Task: estimate the DFT (PBEsol) result for tetragonal CrB (I41/amd).
Answer: volume per atom 8.1 Å³ per atom
When CrB (Cmcm) is measured, the volume is 8.55 Å³/atom (diffraction).

Task: estimate the MACE-MPA-0+D3(BJ) (machine-learned potential) result for ordered BiOBr<sub>0.5</sub>I<sub>0.5</sub> (P4mm, No. 99).
Answer: volume per atom 22.0 Å³ per atom